Calculated properties

Mn2Ti7 (C2/m) | DFT-PBEsol | mean atomic volume: 14.9 Å³/atom
C4SiTa2Ti (P3m1), bismuth dopant on a tantalum site (Bi(Ta)) (site 1 of 2), 1/8 substitution | DFT (r2SCAN) | energy of substitution: 4.56 eV
AgIIn2Te3 (Cm) | MACE-MPA-0 (machine-learned potential) | heat of formation: -0.40 eV atom⁻¹
Cu5Pd7 (C2/m) | hybrid DFT (HSE06) | computed band gap: 0.00 eV
Rh5InAl4 (P4/mmm), Tl substituting for Al (site 1 of 2), 1 in 16 | DFT (r2SCAN) | cell parameter a: 2.986 Å | c: 15.83 Å | average distance from the impurity site to the 8 nearest atoms: 2.675 Å | change in average atomic volume: 1.739 %
Nb2WTiO8 (Cmmm), (100) surface, 10.2 Å film | DFT-PBEsol | work function: 4.05 eV
InGaSeTe (P3m1), neutral O interstitial, 36-atom cell, from the pure elements | DFT-PBEsol (remark: doubtful: it includes the strain energy of another functional's geometry) | E_f: -1.76 eV
MnZn12 (Im-3) | MACE-MPA-0 (machine-learned potential) | Poisson's ratio from the Hill-averaged bulk and shear moduli: 0.425 | aggregate compressional wave velocity VP: 3.421 km s⁻¹ | speed of sound (shear waves, polycrystal): 1.232 km s⁻¹ | elastic Debye temperature θD: 167.4 K
cubic MgO2 | mBJ | computed largest Eg near the Fermi energy: 6.866 eV | computed energy gap between occupied and unoccupied states: 6.866 eV [measured: MgO2 (Pa-3): optical gap = 4.41 eV (nanostructure, UV-Vis absorption)]
Hg4S3Te (Pm) | HISS | mean atomic volume: 27.5 Å³/atom
Ga2MoNi3 (P4/mmm) | DFT (r2SCAN) | computed band gap: 0.00 eV
HgZnSeTe (P3m1), neutral Hg-on-Zn antisite (next to 4 Te), 32-atom cell | DFT (r2SCAN) | average outward relaxation of the first-neighbor shell around the defect: 0.139 Å | maximum host-atom displacement: 0.280 Å
MgZn2SeTe2 (P3m1), As substituting for Te (next to 3 Mg and 1 Zn), 1 in 18 | AM05 (remark: doubtful: it includes the strain energy of another functional's geometry) | energy of substitution: 1.46 eV
C15 Cr2Nb (Fd-3m) | OFR2 | mean atomic volume: 13.5 Å³/atom [measured: volume = 14.13 Å³/atom (diffraction)]
HfZr2 (P-62m) | HISS | electronic density of states near the Fermi level (within about 0.4 eV): 0.585 states/eV per atom
C3Lu3Sc (Cc) | hybrid DFT (HSE06) | crystal density: 9.396 g/cm3 | mean distance to the closest neighbouring atom: 2.298 Å | cell parameter a: 7.533 Å | b lattice parameter: 10.72 Å | c: 6.502 Å | angle between the a and c axes of the conventional cell: 125.4 deg